Simulation summary

When naldrettite (Pd2Sb) is calculated with MACE-MPA-0 (machine-learned potential), the compression modulus is 116 GPa. We ran PBEsol on CoHfF6 (space group R-3, rhombohedral) and found that its a-axis lattice constant is 5.641 Å, its lattice parameter c is 13.85 Å, its theoretical density is 4.587 g/cm³ and its avg. NN distance r_NN is 1.993 Å. We ran r2SCAN on MnPb2 (space group I4/mcm, tetragonal) (on the lattice of MnSn2) (remark: doubtful) and found that its atomic orbital magnetic moment (most magnetic element) is 0.055 Bohr magnetons. We ran r2SCAN on Pd2CuAl (space group Fm-3m, cubic) and found that its average volume per atom is 13.6 Å³ per atom. We ran LDA on CrRh3 (space group Pm-3m, cubic) (+1% biaxial strain in the (001) plane) and found that its net spin moment is 0.27 μB per atom. When Zr2CdAl (space group P4/mmm, tetragonal) is calculated with SevenNet-l3i5 (machine-learned potential) (remark: without LO-TO splitting), the highest phonon wavenumber at q = 0 (without LO–TO splitting) is 313 1/cm. When Co2PtNi3 (space group P3m1, trigonal) is calculated with WC, the net spin moment is 0.95 μB per atom. We ran rev-vdW-DF2 on OsCl2F6 (space group R-3, rhombohedral) (remark: doubtful: the average over energy may be far from the value at the Fermi level itself, and can even change the other way) and found that its DOS within ~0.2 eV of E_F is 0.846 states/eV per atom. We ran WC on In2Al3PAs4 (space group Imm2, orthorhombic) (+2% biaxial strain in the (001) plane) and found that its E(ε) − E(0) is 5.629 meV atom⁻¹ and its mean in-plane stress (negative in compression) is 1.781 GPa. We ran LDA on Sc3Ir2Ag3 (space group P-62m, hexagonal) and found that its average volume per atom is 17.2 Å³ per atom. When MgIrLi2 (space group I4/mmm, tetragonal) is calculated with PBEsol (remark: without LO-TO splitting), the highest phonon wavenumber at q = 0 (without LO–TO splitting) is 443 1/cm. When ZrW2TiC4 (space group C2/m, monoclinic) is calculated with SevenNet-0 (machine-learned potential), the average volume per atom is 11.0 Å³ per atom. When Cu4ScInAl2S4Se4 (space group C2) (-1% biaxial strain in the (100) plane) is calculated with r2SCAN, the calculated electronic band gap is 1.31 eV. We ran HSE06 on Ir3Co4 (space group R3m, rhombohedral) (+1% uniaxial strain along [1-100]) and found that its calculated electronic band gap is 0.00 eV. We ran EAM (force field) on Mo4Ag (space group I4/m, tetragonal) and found that its compression modulus is 191 GPa. When SiO2 (space group P2_12_12_1, orthorhombic) (+2% biaxial strain in the (010) plane) is calculated with r2SCAN, the calculated direct band gap is 6.251 eV. Measurements on unstrained SiO2 (P42/mnm) find an optical gap of 8.75 eV (single crystal, 290 K, optical absorption threshold). We ran LDA on GeSc2S4 (space group Cmme, orthorhombic) (remark: doubtful: it includes the strain energy of another functional's geometry) and found that its energy relative to the I-4m2 ordering is 5.916 meV atom⁻¹. When Ba2Ag2Te2Se (space group C2/m, monoclinic) is calculated with PBEsol+D3 (remark: doubtful: it includes the strain energy of another functional's geometry), the E_f is -1.01 eV per atom. We ran WC on RbMgAgTe2 (space group I-4m2, tetragonal) and found that its electron band mass is 0.16 mₑ. We ran PBEsol on ScHfNi4Al2 (space group P-6m2, hexagonal) (remark: without LO-TO splitting) and found that its highest phonon wavenumber at q = 0 (without LO–TO splitting) is 360 1/cm. When TiRuCu (space group I4mm, tetragonal) is calculated with MACE-MPA-0 (machine-learned potential), the lowest optical phonon frequency at Γ (imaginary shown as negative) is 138.0 1/cm. We ran HSE06 on MnIr3O8 (space group R-3m, rhombohedral) (-1% uniaxial strain along [11-20]) (remark: doubtful: the cells may be in different spin or electronic states, so their differences needn't come from the stated change) and found that its maximum local spin moment is 3.265 Bohr magnetons. We ran vdW-DF-cx on C10H10Cl2HgN6O2 (space group P-1, triclinic) and found that its calculated direct band gap is 2.049 eV. We ran TM on CdHg3S4 (space group P-43m) (-1.5% biaxial strain in the (110) plane) and found that its average volume per atom is 25.4 Å³ per atom. When Hf2Ag (space group Cmmm) is calculated with PBEsol, the theoretical density is 13.14 g/cm³, the avg. NN distance r_NN is 2.966 Å, the a-axis lattice constant is 4.232 Å, the lattice constant b is 12.91 Å, the lattice parameter c is 4.298 Å and the mean bond length between the Hf site and its 12 nearest neighbours is 3.031 Å. We ran r2SCAN+SOC on Sr2Au3Ag4 (space group Fmmm, orthorhombic) (+1.5% uniaxial strain along [001]) and found that its DOS within ~0.2 eV of E_F is 0.344 states/eV per atom. When CaHfN2 (space group I4_1/amd, tetragonal) is calculated with HSE06, the calculated electronic band gap is 1.08 eV. When Mn2Fe2PtNi3 (space group C2/m, monoclinic) is calculated with HSEsol, the DOS within ~0.4 eV of E_F is 0.360 states/eV per atom and the maximum local spin moment is 4.017 Bohr magnetons. When CoPd3Au2Sn8 (space group Pm) is calculated with optB86b-vdW, the calculated electronic band gap is 0.00 eV. We ran PBEsol on TaNbZn6 (space group P4/mmm) (remark: without LO-TO splitting) and found that its highest phonon wavenumber at q = 0 (without LO–TO splitting) is 248 1/cm. When KPbBr3 (space group Pnma, orthorhombic) is calculated with r2SCAN, the electron band mass is 0.67 mₑ. We ran PBEsol on K2NaLaF6 (space group I4/m, tetragonal) (-1.5% biaxial strain in the (001) plane) and found that its electron band mass is 0.56 mₑ.